Computed values

Q: What does GW (G0W0 from r²SCAN) give for a 2D sheet of Cl3 In1?
A: The calculated Eg^dir is 7.402 eV.

Task: estimate the DFT-HSE06 result for hexagonal ZnSe (-3% [11-20] uniaxial strain).
Answer: calculated Eg^dir 2.269 eV, direction-averaged hole mass mh (harmonic mean) 0.349 m₀, total energy per atom referenced to zero strain 5.339 meV atom⁻¹ and tension-positive uniaxial stress -2.474 GPa
Measurements on unstrained ZnSe (wurtzite, P63mc) find a band gap of 2.8 eV (300 K, direct). Measurements on unstrained ZnSe (zincblende, F-43m) find a hole mass of 0.6 m_e (300 K).

Task: estimate the DFT-HSE06 result for CdHgZn4Se6 (P3m1).
Answer: calculated Eg^dir 1.163 eV

Task: estimate the optB88-vdW result for C10H5ClO3 (P-1).
Answer: calculated Eg^dir 2.371 eV

Q: What does HSE12 give for LaFeO3 (Imma)?
A: The calculated Eg^dir is 4.503 eV and the largest single-site spin moment (m_max) is 4.148 Bohr magnetons.
In experiments on LaFeO3 (Pnma), the ordered moment is 4 μB (for Fe, 290 K, neutron powder diffraction).

Q: What does DFT-PBEsol give for Ta3N5 (Cmcm) (+1.5% uniaxial strain along [001])?
A: The calculated Eg^dir is 1.404 eV.

Task: estimate the HSE06@PBE result for cubic diamond (C).
Answer: calculated Eg^dir 6.925 eV
Experiment gives it a smallest direct gap of 7.4 eV (diamond, single crystal, 300 K, type IIa, optical).

Task: estimate the HSE12s+SOC result for Cd1 Pb4 S2 Se3 (R-3m).
Answer: calculated Eg^dir 0.407 eV and direction-averaged hole mass mh (harmonic mean) 0.132 m₀

Q: What does RS-DDH give for Bi2 Ca5 O2 (P4/mmm)?
A: The calculated Eg^dir is 1.182 eV and the median optical transition energy is 4.303 eV.

Q: What does DFT (LDA) give for C2 Si1 Ti1 (P63mc) (-1.5% [11-20] uniaxial strain)?
A: The calculated Eg^dir is 1.104 eV.

Q: What does DFT-PBEsol give for Ba5 N2 S1 Se1 (Cm)?
A: The calculated Eg^dir is 0.728 eV.

Q: What does vdW-DF-cx give for Ga1 O5 Sr1 Ta1 (C2/c)?
A: The calculated Eg^dir is 3.459 eV.

Q: What does GW (G0W0 from HSE06) give for Ag3 As1 O4 (R3c) (-0.5% [11-20] uniaxial strain)?
A: The calculated Eg^dir is 1.934 eV.
When Ag3 As1 O4 (P-43n) is measured, the optical gap is 1.55 eV (from a Tauc plot for direct transitions, at an unstated temperature, by diffuse reflectance, on a powder).

Task: estimate the HSE03 result for LuGaO3 (Imma) (on the lattice of LaGaO3).
Answer: calculated Eg^dir 4.036 eV

Task: estimate the optB88-vdW result for LaTlTe2 (R-3m).
Answer: calculated Eg^dir 1.625 eV

Task: estimate the LAK result for tetradymite (Bi2Te2S) (R-3m) (applied [1-100]–[0001] shear of +6.75%).
Answer: calculated Eg^dir 0.731 eV
Experimentally, unstrained Bi2Te2S (R-3m) has a band gap of 0.22 eV (polycrystal, from the Seebeck coefficient against temperature).

Task: estimate the DFT-HSE06 result for Mg2LaTaO6 (R-3) (+3% uniaxial strain along [11-20]).
Answer: calculated Eg^dir 5.717 eV, total energy per atom referenced to zero strain 7.846 meV atom⁻¹ and tension-positive uniaxial stress 6.778 GPa

Q: What does DFT-r2SCAN give for Li1 Na1 Nb2 Se4 (P-3m1)?
A: The calculated Eg^dir is 1.365 eV.

Task: estimate the optB88-vdW result for Cu2HgZrS2Te2 (C2) (-0.75% uniaxial strain along [001]).
Answer: calculated Eg^dir 0.401 eV

Q: What does DFT-HSE06 give for As1 Rb2 Tl1 (Amm2) (with the lattice vectors of Cs2TlAs)?
A: The calculated Eg^dir is 0.653 eV.

Q: What does HISS give for C8H8OS2 (P-1) (+1.5% biaxial strain in (001), no Poisson relaxation)?
A: The calculated Eg^dir is 3.125 eV and the direction-averaged hole mass mh (harmonic mean) is 4.155 m₀.

Q: What does DFT-PBEsol give for Al1 In1 Mg1 S2 Te2 (C2)?
A: The calculated Eg^dir is 1.489 eV.

Task: estimate the DFT-r2SCAN result for O4 Rb3 Tc1 (I-42m) (-2% [100] uniaxial strain).
Answer: calculated Eg^dir 1.584 eV

Task: estimate the HISS result for C13H16Ru (P212121) (2 GPa).
Answer: calculated Eg^dir 4.549 eV